Simulation summary

ordered Mo₀.₅W₀.₅N [P6̄m2]; PBEsol; D(E) averaged from about 0.2 eV below to about 0.2 eV above E_F: 0.521 states/eV per atom
AlPtCuTi [P4mm]; SevenNet-l3i5 (machine-learned potential); wavenumber of the lowest-lying optical phonon at the Brillouin zone centre (negative if imaginary): 81.10 1/cm
GeSi₁₃ [R3]; PET-OMAD-S (machine-learned potential) (remark: without LO-TO splitting); highest-frequency Γ mode without LO–TO splitting: 501 1/cm
ReWS₃Se [P3m1]; LDA; volume: 17.7 Å^3/atom
ordered Hf₀.₅Zr₀.₅O₂ [P4̄m2], biaxial ε_∥ = -3%, (100) plane; GW (G₀W₀@PBE); calculated VBM–CBM gap: 5.66 eV
ordered Hf₀.₂₅Ti₀.₇₅Si [Pm], biaxial ε_∥ = +1.5%, (001) plane; PBEsol; volume: 15.4 Å^3/atom
cubic CoLaO₃; WC (remark: doubtful); net magnetization: 0.31 μ_B/atom; vs measured: CoLaO3 (phase not stated): saturation moment per atom = 0.14 μB (epitaxial film under tensile strain)
ordered Ga₀.₅Sc₀.₅N [P3̄m1]; LDA; calculated VBM–CBM gap: 0.41 eV
Ti₆ZrN₇ [C2/m]; SevenNet-l3i5 (machine-learned potential); E_f: -1.74 eV atom⁻¹
FeRuBi₂O₆ [C2/m], pressure: 3 GPa; AM05; calculated VBM–CBM gap: 0.00 eV
Ga [Cmce]; PBEsol (remark: without LO-TO splitting); highest-frequency Γ mode without LO–TO splitting: 240 1/cm; vs measured: highest zone-centre phonon = 246 cm⁻¹ (Raman scattering)
orthorhombic MgSiN2 [Pna21]; PBEsol; distance from silicon to the furthest atom in its first coordination sphere: 1.762 Å
Al₂Ga₂GeO₈ [C2/m]; PET-MAD-S 1.6 (machine-learned potential); volume: 10.3 Å^3/atom
NiCoPd₂ [P3m1]; MACE-MPA-0 (machine-learned potential); bulk modulus K: 165 GPa
W₂NbCN₂ [Cm]; PBEsol; distance from tungsten to the closest atom in its first coordination shell: 2.161 Å; distance from tungsten to the furthest atom in its first coordination sphere: 2.216 Å
TaPtSi [F-43m]; MACE-MPA-0 (machine-learned potential); bulk modulus K: 249 GPa
MgSiNi3 [Pm-3m]; vdW-DF2; calculated VBM–CBM gap: 0.00 eV
ordered W₀.₅Mo₀.₅S₁.₅Se₀.₅ [Cm], biaxial ε_∥ = -3%, (100) plane; PET-OMat-S+D3(BJ) (machine-learned potential); strain energy E_s: 26.44 meV/atom; average of the two in-plane principal stresses (tension taken as positive): -8.318 GPa
rutile FeF₂; PBEsol; largest local spin magnetic moment μ_spin: 3.487 μB; vs measured: ordered moment = 4 μB (for Fe, 23 K)
Ca₂SbTaO₆ [I4/m], pressure: 4 GPa; r2SCAN+D3(BJ); electron effective mass m*: 0.58 mₑ
NiCr₃Co₂O₈ [R3̄m]; r2SCAN; net magnetization: 0.28 μ_B/atom
monoclinic TaTe₂ [C2/m], biaxial ε_∥ = +2.4%, (001) plane; r2SCAN+rVV10; D(E) averaged from about 0.2 eV below to about 0.2 eV above E_F: 0.379 states/eV per atom
Sr2SnTiO6 [I4/m], -1% biaxial strain in the (100) plane; LDA; volume: 12.1 Å^3/atom
InHgPt [P3m1], P3m1-type order, 67% pairs of dissimilar atoms; optB88-vdW; E_f: -0.17 eV atom⁻¹
PbZr₄Hf₃ [Pmm2]; LDA; D(E) averaged from about 0.2 eV below to about 0.2 eV above E_F: 0.989 states/eV per atom
ordered W₀.₁₂₅Mo₀.₈₇₅N [P6̄m2]; MACE-MPA-0 (machine-learned potential); E_f: -0.39 eV atom⁻¹
SnNiCu₂ [Amm2], under uniaxial strain of +2.4% in the [010] direction; PBEsol; volume: 13.4 Å^3/atom; vs measured: unstrained SnNiCu2 (Fm-3m): volume = 13.26 Å³/atom (diffraction)
ordered ScAl₀.₅Ga₀.₅O₃ [Cm], biaxial ε_∥ = -2.4%, (010) plane; PBE; volume: 10.9 Å^3/atom
Cu₂Sc [I4/mmm], pressure: 5 GPa; PBE; D(E) averaged from about 0.2 eV below to about 0.2 eV above E_F: 0.384 states/eV per atom; mean carrier speed at the Fermi energy: 5.031 10⁵ m/s
thortveitite-type Mn2P2O7 [C2/m], -1% biaxial strain in the (100) plane; LDA; volume: 10.9 Å^3/atom; vs measured: unstrained Mn2P2O7 (C2/m): volume = 11.45 Å³/atom (diffraction)
rhombohedral FeBiO₃; PBEsol; E_f: -1.31 eV atom⁻¹
ordered Sn₀.₂₅Si₀.₇₅C [P3m1], biaxial ε_∥ = +2%, (0001) plane; PET-OMat-S (machine-learned potential); volume: 12.3 Å^3/atom